Calculated properties

PBE run on Li4GeSiP4 (space group Amm2) (remark: doubtful: it includes the strain energy of another functional's geometry) finished: formation energy per atom = -0.15 eV per atom
PBE+D3(BJ) run on Sn4S3SeTe4 (space group P3m1) finished: formation energy per atom = -0.23 eV per atom
PBE run on Sc2AlGaSb4 (space group P4/mmm) finished: formation energy per atom = -0.37 eV per atom
PET-MAD-S 1.6 (machine-learned potential) run on BiTe (space group R-3m) (remark: doubtful: it includes the strain energy of another functional's geometry) finished: formation energy per atom = -0.06 eV per atom; vs measured: BiTe (P-3m1): formation enthalpy = -34 kJ/mol (298 K, EMF of concentration cells)
AM05 run on Fe4InAlB4 (space group Cmmm) (remark: not the ground state; doubtful: it includes the strain energy of another functional's geometry) finished: formation energy per atom = -0.28 eV per atom
PBEsol run on pyrochlore Cd2Nb2O7 finished: formation energy per atom = -2.19 eV per atom
PBE+U run on LiFeSe2O8 (space group C2/m) finished: formation energy per atom = -1.43 eV per atom
PBEsol run on cubic LiWO3 (space group Pm-3m) finished: formation energy per atom = -2.11 eV per atom